{"formula": "Ni₂CaSi₂", "sg": "I4/mmm", "xc": "r2SCAN", "calculated band gap [eV]": 0.00}
{"formula": "InLuO₃", "sg": "P6₃cm", "xc": "HSE06", "calculated band gap [eV]": 3.34}
{"formula": "Nb₂Sr₃O₈", "sg": "R3̄m", "xc": "HSE06", "calculated band gap [eV]": 5.86}
{"formula": "Ni₃Ca₂O₈", "sg": "C2/m", "xc": "HSE06", "calculated band gap [eV]": 2.48}
{"formula": "Zr₆RaO₁₃", "sg": "P1̄", "xc": "r2SCANh", "calculated band gap [eV]": 5.35}
{"formula": "Cu2SnSeS2", "sg": "Cc", "xc": "HSEsol", "calculated band gap [eV]": 0.70}
{"formula": "CuGeAsS", "sg": "Pmn2₁", "xc": "HSE06", "calculated band gap [eV]": 0.91}
{"formula": "2H-CuAlO2", "sg": "P63/mmc", "xc": "r2SCANh", "calculated band gap [eV]": 3.18}
{"formula": "Sn₉TiO₂₀", "sg": "C2/m", "xc": "HSE06", "calculated band gap [eV]": 3.27}
{"formula": "GeMoO₄", "sg": "Cmmm", "xc": "HSE06", "calculated band gap [eV]": 1.44}
{"formula": "SnSi3Te4", "sg": "R3m", "xc": "HSE06", "calculated band gap [eV]": 0.26}
{"formula": "SnDyO₃Cl", "sg": "C2/m", "xc": "HSE06", "remark": "4f levels left out", "calculated band gap [eV]": 4.97}
{"formula": "USc₂O₆", "sg": "P321", "xc": "HSE06", "calculated band gap [eV]": 3.78}
{"formula": "CaLi₂SiO₄", "sg": "I4̄2m", "xc": "r2SCANh", "calculated band gap [eV]": 7.15}
{"formula": "SnHgK₂Te₄", "sg": "I4̄2m", "xc": "r2SCAN+rVV10", "calculated band gap [eV]": 0.68}
{"formula": "ZnWO4", "sg": "P2/c", "case": "start: r²SCAN", "xc": "GW (G0W0 from r2SCAN)", "calculated band gap [eV]": 4.66}
{"formula": "In₅NiPu", "sg": "P4/mmm", "xc": "r2SCAN", "calculated band gap [eV]": 0.00}
{"formula": "orthorhombic K₃SbS₄", "xc": "DD-RSH-CAM with spin-orbit coupling", "calculated band gap [eV]": 4.65}
{"formula": "Au₂SrGeS₄", "sg": "I222", "xc": "HSE06", "calculated band gap [eV]": 1.49}
{"formula": "KZn(CO3)F", "sg": "P-6c2", "xc": "HSE06", "calculated band gap [eV]": 6.33}
{"formula": "beta-TiAl₂O₅", "xc": "HSE06", "calculated band gap [eV]": 4.84}
{"formula": "CaF2-type UN₂", "xc": "HSE06", "calculated band gap [eV]": 1.46}
{"formula": "Al₆Fe₆Tb", "sg": "Immm", "xc": "r2SCAN", "remark": "4f levels left out", "calculated band gap [eV]": 0.00}
{"formula": "tetragonal MoBaO₄", "experiment": "band gap = 4.43 eV (Urbach fit of absorption edge)", "xc": "B3LYP", "calculated band gap [eV]": 5.94}